Q: What does PBE give for the (010) surface plane of HfTi₂N₃ (space group Immm, orthorhombic) (4.4 Å slab)?
A: The vacuum work function is 2.66 eV.

In experiments on ScCuO2 (P63/mmc), the volume is 12.79 Å³/atom (250 K, diffraction).
Q: What does PBEsol give for 2H-ScCuO₂ (space group P6₃/mmc, hexagonal)?
A: The volume is 12.5 Å³ per atom.

Task: estimate the r2SCAN result for an atomically thin sheet of SnTe₂ (tin ditelluride).
Answer: density of states N(E) averaged over approximately EF ± 0.4 eV 0.370 states/eV per atom

Task: estimate the PBE result for AlInO3 (space group R3c) (remark: without LO-TO splitting).
Answer: highest-frequency Γ mode without LO–TO splitting 656 cm⁻¹

Q: What does r2SCAN give for Sr₂TiMoO₆ (space group I4/m, tetragonal)?
A: The density of states N(E) averaged over approximately EF ± 0.4 eV is 0.318 states/eV per atom.

Task: estimate the HSE06@PBE result for the (112̄0) surface plane of CdHgZn₂S₄ (space group P3m1, trigonal) (3.9 Å slab).
Answer: calculated smallest direct gap 3.455 eV

Q: What does RPBE give for Br substituting for Se in a sheet of NbSSe (25% Br)?
A: The density of states N(E) averaged over approximately EF ± 0.4 eV is 0.529 states/eV per atom.

Q: What does revPBE give for a (110)-oriented slab of AlSb (aluminum antimonide) (≈8 Å thick, Sb → P substitution at the outermost Sb sites)?
A: The vacuum work function is 5.01 eV.